First-principles data

formula	symmetry	system	theory	remark	result	measured
Zn7S5Te2	R3m	-	Stillinger-Weber (force field)	-	lowest optical phonon at the zone centre (negative if imaginary) 33.29 cm⁻¹	-
InAl5As3Bi3	P3m1	cell parameters taken from InAl5As3Sb3	r2SCAN+D3(BJ)	-	calculated band gap 0.17 eV	-
BaCaC4N4S4	C2	-	SCAN	doubtful: it includes the strain energy of another functional's geometry	formation energy -0.60 eV/atom	-
HgGa4As4Te	R3m	-	HISS	-	electron effective mass 0.05 m_e	-
Y3TiO	Pm-3m	-	DFT (r2SCAN)	-	formation energy -1.17 eV/atom	-
Lu4N2TeSSe	Cm	-	DFT (r2SCAN)	-	density 8.188 g/cm³; mean distance to the nearest neighbour 2.350 Å; lattice constant a 13.13 Å; lattice constant b 3.854 Å; lattice constant c 10.07 Å; β of the conventional cell 129.7 °	-
Mo2RuNi	Pmm2	-	OFR2	-	formation energy 0.03 eV/atom	-
Sr2LuPO6	Fm-3m	R-3 before relaxation	TPSS	-	volume 11.7 Å³/atom	-
Ir5Pt	Cmmm	biaxially strained by +2% in the (001) plane, cell otherwise fixed	DFT (r2SCAN)	-	lowest optical phonon at the zone centre (negative if imaginary) 88.93 cm⁻¹	-
MgCd2Hg2Se5	I-4m2	-	DFT (r2SCAN)	without LO-TO splitting	highest zone-center phonon 294 cm-1	-
Ba2Ca8ZnCd	I4/mmm	-	DFT-PBEsol	-	volume 37.8 Å³/atom	-
CdBi2SiN4	I-42m	pressure: 10 GPa	DFT (r2SCAN)	-	lowest optical phonon at the zone centre (negative if imaginary) -50.13 cm⁻¹	-
2H-WSe2	P63/mmc	+6.75% shear strain between [1-100] and [11-20]	GFN1-xTB (tight binding)	without LO-TO splitting	highest zone-center phonon 311 cm-1	unstrained WSe2 (P63/mmc): highest zone-centre phonon 310 cm⁻¹ (resonant Raman scattering)
Li2MgSnSe3S	P1	-	DFT-PBEsol	-	static dielectric constant 7.9	-
In3NbTe2	I4/mmm	-	DFT (r2SCAN)	without LO-TO splitting	highest zone-center phonon 235 cm-1	-
Ba2PdH4	I4/mmm	cell parameters taken from Ca2PdH4	hybrid DFT (HSE06)	-	calculated band gap 1.57 eV	-